Computed values

Ru2ZnSn [Fm-3m] was studied in PBEsol, where its density equals 10.89 g/cm³, its energy above competing phases equals 95 meV/atom and its states at Fermi level equals 1.11 per eV per atom.
Within r2SCAN, Ti3TaNi12 [P-6m2] is found to have a shear modulus of 107 GPa and a Young's modulus of 276 GPa.
LiPb3SiSe4Br3 [P3m1] was studied in HSE06, where its calculated least direct gap equals 2.90 eV, its density equals 4.21 g/cm³ and its energy above competing phases equals 69 meV/atom.
CdGaAlSnAs4 [I-4] was studied in HSE06, where its formation energy equals -0.3 eV per atom.
Within r2SCAN, TlB4O6 [R-3] is found to have a bulk modulus of 47 GPa.
CsRu4GaAl2Ge [P4/nmm] was studied in r2SCAN+rVV10, where its shear modulus equals 41 GPa and its Young's modulus equals 100 GPa.
Within r2SCAN, FeCoB2 [Pmc21] is found to have a density of 7.27 g/cm³, an energy above competing phases of 41 meV/atom and a states at Fermi level of 0.32 per eV per atom.
Within r2SCAN, Mn4CoBi4 [C2/m] is found to have a calculated band gap of 0.0 eV.
Within r2SCAN+rVV10, CsWS3 [Immm] is found to have a volume of 31 Å³ per atom.
CaSnN2 [P63/mmc] was studied in HSE06, where its calculated band gap equals 2.9 eV. In the lab, CaSnN2 (R-3m) shows a band gap of 2.3 eV (UV-vis diffuse reflectance).
A (01-15) slab of CaPbAlNbO6 [R3] was studied in r2SCAN, where its surface energy equals 1.0 J/m².
Within r2SCAN, Ti3GaN [Pm-3m] is found to have a formation energy of -1.1 eV per atom.
Within the study of doping limits (r2SCAN, against HSE06's band edges), CdGe2O5 [Pbam] is found to have a p-type doping limit above the valence-band top of 1.62 eV and a n-type doping limit below the conduction-band bottom of -0.79 eV.
A (210) slab of Zn3BeO4 [Pmn21] was studied in r2SCAN, where its surface energy equals 1.1 J/m².
Within HSE06, Tl3InO6 [R3] is found to have a formation energy of -0.8 eV per atom.
Within r2SCAN+U+rVV10, a (211) slab of Cu2CdO4 [I41/a] is found to have a surface energy of 1.6 J/m².
Within r2SCAN, LiPt2Cu3 [Pmmm] is found to have a shear modulus of 58 GPa and a Young's modulus of 155 GPa.
Ag2SiTe3 [Cc] was studied in HSE06, where its calculated least direct gap equals 1.06 eV and its density equals 5.68 g/cm³.
MgHg2CdS4 [I-42m] was studied in r2SCAN, where its electronic permittivity by r2SCAN equals 6.24.
Within r2SCAN, Ca2NiPd2 [Immm] is found to have a density of 5.83 g/cm³, an energy above competing phases of 40 meV/atom, a cohesive energy of 3.90 eV/atom and a states at Fermi level of 0.37 per eV per atom.
Ti2CoNi2Ga [P-3m1] was studied in r2SCAN, where its bulk modulus equals 172 GPa.
K2Ra2BaO4 [R-3m] was studied in r2SCAN, where its bulk modulus equals 45 GPa.
Within r2SCAN, ScNi3 [Pmc21] is found to have a bulk modulus of 158 GPa.
W2NiRh2Ir3 [Amm2] was studied in r2SCAN, where its formation energy equals -0.3 eV per atom.
Sr2CaF6 [P-3m1] was studied in a hybrid's calculation of manganese's light (HSE06 ΔSCF on r2SCAN+U's structure, scaled to measurement), where its energy of Mn²⁺'s emission equals 2.46 eV.
Ag16AuTa15O48 [R-3] was studied in r2SCANh, where its density equals 9.34 g/cm³ and its energy above competing phases equals 30 meV/atom.
InTe [R3m] was studied in r2SCAN, where its calculated least direct gap equals 0.83 eV and its calculated band gap with spin-orbit coupling equals 0.74 eV. Measurements on InTe (I4/mcm) find a band gap of 0.22 eV (polycrystal, optical absorption).
Within PBEsol, Zr6CuAu2 [Fmmm] is found to have a formation energy of -0.3 eV per atom.
A (011) slab of Ni3CoTe8 [Pmma] was studied in the study of adsorption in HSE06+D4 (starting from r2SCAN's structures), where its adsorption energy of O by HSE06+D4 equals 1.49 eV.
Ti3Mo4 [R-3m] was studied in r2SCAN, where its formation energy equals -0.1 eV per atom.
Within r2SCAN, Mg3Be8Al6Ge2N16 [P-3m1] is found to have a density of 3.51 g/cm³, an energy above competing phases of 224 meV/atom and a cohesive energy of 5.07 eV/atom.
Within r2SCAN+U, V4Si3O16 [I-43d] is found to have a calculated least direct gap of 4.08 eV.